| compound | symmetry | case | experimental value | theory | remark | result |
|---|---|---|---|---|---|---|
| In2Bi | P63/mmc | - | - | DFT (PBEsol) | - | volume per atom 27.8 A^3/atom |
| AlGaInO6Sc | #146 | biaxially strained by -1.5% in the (0001) plane | - | PET-OMAD-S (machine-learned potential) | - | total energy per atom referenced to zero strain 6.245 meV atom⁻¹; mean in-plane stress (negative in compression) -6.491 GPa |
| InBNSb | Cm | at 1 GPa | - | r2SCAN+rVV10 | - | calculated band gap 0.00 eV |
| HgIn intermetallic | #166 | - | volume 24.25 Å³/atom (diffraction) | DFT (PBE) | - | volume per atom 27.1 A^3/atom |
| wurtzite InN | #186 | biaxially strained by -2.25% in the (10-10) plane | unstrained InN (P63mc): volume 15.39 Å³/atom (diffraction) | DFT (PBE) | - | volume per atom 15.6 A^3/atom |
| cobalt nickel silicide (CoNiSi4) | #166 | biaxially strained by -0.8% in the (11-20) plane | - | PET-OMAD-S (machine-learned potential) | - | total energy per atom referenced to zero strain 1.738 meV atom⁻¹; mean in-plane stress (negative in compression) -2.626 GPa |
| rhombohedral Al4C3 | - | [0001] axis strained by +3%, remaining dimensions unchanged | unstrained Al4C3 (R-3m): band gap 2.3 eV (single crystal, optical absorption) | PBE+D3(BJ) | - | calculated band gap 1.21 eV |
| rubidium gallium oxide (RbGaO2) | #227 | under an applied pressure of 5 GPa | - | DFT-LDA | - | volume per atom 17.0 A^3/atom |
| Ge2Si2WZr | #5 | lattice fixed to that of TiWGe2Si2 | - | DFT (PBE) | - | density of states within about 0.2 eV of the Fermi energy 0.305 states/eV per atom |
| yttrium lanthanum cobalt silicide (YLaCo2Si2) | #99 | under an applied pressure of 2 GPa | - | DFT (PBEsol) | - | volume per atom 17.6 A^3/atom |
| In3GaS6 | R3 | -0.75% uniaxial strain along [11-20] | - | DFT (PBE) | doubtful: the gap is so narrow that the bands may be inverted | orientationally averaged effective hole mass (harmonic average) 0.679 mₑ |
| Zr6CN3 | R3 | +2.25% uniaxial strain along [0001] | - | LDA (VWN) | - | density of states within about 0.2 eV of the Fermi energy 0.632 states/eV per atom |
| rutile TaO2 | P42/mnm | - | - | r2SCAN meta-GGA | - | ΔH_f -2.81 eV atom⁻¹ |
| akimotoite (MgO3Si) | #148 | - | C44 106 GPa (ilmenite, single crystal), Poisson's ratio 0.24 (akimotoite), longitudinal speed of sound 10.1 km/s (ilmenite, 298 K, isotropic average from elastic moduli), transverse speed of sound 5.89 km/s (ilmenite, 298 K, isotropic average from elastic moduli), Debye temperature 943 K (ilmenite, 298 K, from elastic constants, from room-temperature elastic moduli) | PET-MAD-S 1.6+D3(BJ) (machine-learned potential) | - | elastic stiffness coefficient c44 112.1 GPa; isotropic Poisson ratio (VRH) 0.228; polycrystalline P-wave velocity 10.08 km/s; v_t (polycrystal) 5.988 km/s; Debye characteristic temperature from elastic data 961.0 K |
| MoS2Se2Ta | - | sheet, isotropic in-plane strain of +0.5% | - | DFT (PBEsol) | - | vacuum work function 5.66 eV |
| Be2BVO6 | R3 | - | - | DFT (PBEsol) | - | volume per atom 8.7 A^3/atom |
| Na3O4P | #121 | lattice fixed to that of Na3VO4 | - | r2SCAN meta-GGA | doubtful | orientationally averaged effective hole mass (harmonic average) 6.149 mₑ |
| SiGe3C4 | P-43m | +3% biaxial strain in the (111) plane | - | DFT (PBEsol) | without LO-TO splitting | top zone-centre optical mode 745 cm^-1 |
| ordered Cd0.5Hg0.5O | #123 | - | - | DFT (PBE) | - | density of states within about 0.2 eV of the Fermi energy 0.152 states/eV per atom; mean Fermi speed 3.385 10⁵ m/s |
| calcium tantalum titanium oxide (Ca2TaTiO6) | #225 | - | - | DFT (PBEsol) | - | density of states at the Fermi energy 0.203 states/eV per atom |
| stannite Cu2HgSiTe4 | #121 | -0.75% [110] uniaxial strain | - | PW91 | - | total energy per atom referenced to zero strain 0.295 meV atom⁻¹; tension-positive uniaxial stress -0.420 GPa |
| 15R-ZnS | R3m | - | ZnS (β, zincblende, F-43m): band gap 3.84 eV | BLYP | - | calculated band gap 1.97 eV |
| AlAsGaN | #187 | - | - | SevenNet-0 (machine-learned potential) | doubtful: it relaxed to a cell whose proportions differ from the given one's by over 8% | elastic stiffness coefficient c11 104.3 GPa; elastic stiffness coefficient c12 216.0 GPa; elastic stiffness coefficient c13 36.57 GPa; elastic stiffness coefficient c33 44.32 GPa; elastic stiffness coefficient c44 23.98 GPa |
| ordered AlP0.5As0.5 | #156 | biaxially strained by -4.5% in the (11-20) plane | - | PBE+D3(BJ)-ATM | - | orientationally averaged effective hole mass (harmonic average) 0.403 mₑ |